1. TaV3Ga4 (space group Cm): r²SCAN density ρ 8.765 g cm⁻³, mean nearest-neighbour (NN) spacing 2.552 angstrom, lattice constant a 5.461 angstrom, b lattice parameter 8.766 angstrom, lattice parameter c 5.357 angstrom, conventional unit cell angle β 115.2 deg
2. AgInSn2 (space group Pmm2): GGA-PBEsol average Fermi velocity 9.028 10⁵ m/s
3. ScZrSnN (space group P-6m2): rSCAN V/N 17.0 A^3/atom
4. Sr4ZnIn (space group P4/mmm), [001] axis strained by +2.4%, remaining dimensions unchanged: r²SCAN electronic DOS in a window of about ±0.2 eV centered on the Fermi energy 0.796 states/eV per atom, strain energy per atom 2.431 meV/atom, applied uniaxial stress (σ > 0 for tension) 0.713 GPa
5. NbTa2W3 (space group P4/mmm): r2SCAN+SOC E_f -0.07 eV atom⁻¹
6. Li2InAlSeS3 (space group P1), (001)-plane biaxial strain: +1.6%: r²SCAN lowest Γ-point phonon frequency excluding acoustic modes (imaginary reported as negative) 90.97 cm^-1
7. LuFCl2 (space group C2/c): HSE theoretical energy gap 6.45 eV
8. LiNbO3-type MgTiO3 (space group R3c), (10-10)-plane biaxial strain: -1%: r²SCAN (remark: without LO-TO splitting) top zone-centre optical mode 804 cm^-1 [experimental value: unstrained MgTiO3 (R-3): highest zone-centre phonon = 714 cm⁻¹ (powder, 293 K, Raman spectroscopy)]
9. Ta2Nb2CN (space group Pm), in the unit cell of Ta2V2CN: r²SCAN electron-phonon resistivity at 300 K 12.1 μΩ-cm
10. LiSrCuF6 (space group P312), [1-100] axis strained by +2.25%, remaining dimensions unchanged: HSE lowest Γ-point phonon frequency excluding acoustic modes (imaginary reported as negative) 93.62 cm^-1
11. ScPdIn5 (space group P4/mmm): GGA-PBEsol electron-phonon resistivity at 300 K 16.7 μΩ-cm
12. B7P4Sb3 (space group R3m): HSE theoretical energy gap 0.72 eV
13. RbScO2 (space group R-3m): PET-OMAD-S (machine-learned potential) lattice thermal conductivity at 300 K, averaged over x, y and z 7.348 W m-1 K-1, lattice thermal conductivity perpendicular to the c axis at 300 K 8.244 W m-1 K-1, c-axis component of the lattice thermal conductivity tensor at 300 K 5.558 W m-1 K-1, average κL at 300 K (isotopically pure) 7.391 W m-1 K-1
14. NbIrPb (space group F-43m): optB88-vdW V/N 21.5 A^3/atom
15. CsCuF5 (space group Immm): r²SCAN (remark: without LO-TO splitting) top zone-centre optical mode 659 cm^-1
16. Cs2KRbAu2P2 (space group Pm): SevenNet-l3i5 (machine-learned potential) V/N 34.1 A^3/atom
17. K2LiBi (space group Cmcm): HSE theoretical energy gap 0.80 eV
18. InGaN2 (space group P-4m2), at 10 GPa: GLLB-SC theoretical energy gap 1.34 eV [experimental value: In0.5Ga0.5N (alloy, wurtzite, P63mc): band gap = 1.75 eV (film, 295 K, optical absorption)]
19. SrCuPtGa2 (space group I-4m2): GGA-PBEsol lowest Γ-point phonon frequency excluding acoustic modes (imaginary reported as negative) 37.41 cm^-1
20. AgAu2Al (space group P6_3/mmc): PET-OMat-S (machine-learned potential) lowest Γ-point phonon frequency excluding acoustic modes (imaginary reported as negative) -26.43 cm^-1
21. LaLiO2 (space group P63/mmc): GGA-PBEsol E_f -2.75 eV atom⁻¹
22. AlB2-type TiB2, (10-10)-plane biaxial strain: +2.4%: AM05 V/N 8.7 A^3/atom [experimental value: unstrained TiB2 (P6/mmm): volume = 8.55 Å³/atom (diffraction)]
23. BaAlGaSe4 (space group Ama2), [001] axis strained by +3%, remaining dimensions unchanged: PET-OMat-S+D3(BJ) (machine-learned potential) strain energy per atom 5.860 meV/atom, applied uniaxial stress (σ > 0 for tension) 2.169 GPa
24. Ba2Mg2SeS3 (space group Pmm2): DD-r2SCANH theoretical direct band gap 3.803 eV
25. Y2SeSTe (space group Imm2): HSE theoretical energy gap 2.40 eV
26. Cu2Au2Ag (space group C2/c), +1.5% biaxial strain in the (001) plane: r²SCAN electronic DOS in a window of about ±0.2 eV centered on the Fermi energy 0.273 states/eV per atom, strain energy per atom 3.505 meV/atom, average in-plane stress (tensile positive) 2.307 GPa
27. BaSe2S (space group P-42_1m), [100] axis strained by -3%, remaining dimensions unchanged: r²SCAN lowest Γ-point phonon frequency excluding acoustic modes (imaginary reported as negative) 67.62 cm^-1
28. ordered Cd0.25Zn0.75O (space group P-4m2): r²SCAN density ρ 5.999 g cm⁻³, mean nearest-neighbour (NN) spacing 2.007 angstrom, lattice constant a 3.295 angstrom, lattice parameter c 9.498 angstrom, average distance from the Cd site to its 4 nearest neighbors 2.194 angstrom
29. PdSn2 (space group Fm-3m), [001] axis strained uniaxially by -3%: r²SCAN density ρ 8.445 g cm⁻³, mean nearest-neighbour (NN) spacing 2.801 angstrom, d_min(Sn–first shell) 2.801 angstrom, distance from tin to the furthest atom in its first coordination sphere 2.801 angstrom, ⟨ε⊥⟩ 1.266 %
30. LiZrAsO5 (space group C2/c): r²SCAN average distance from the Li site to its 7 nearest neighbors 2.391 angstrom
31. CaMn3O6 (space group R3): GGA-PBEsol ΘD (elastic) 570.2 K
32. Ge7S5Se2 (space group R-3m): PET-OMAD-S (machine-learned potential) lowest Γ-point phonon frequency excluding acoustic modes (imaginary reported as negative) -88.99 cm^-1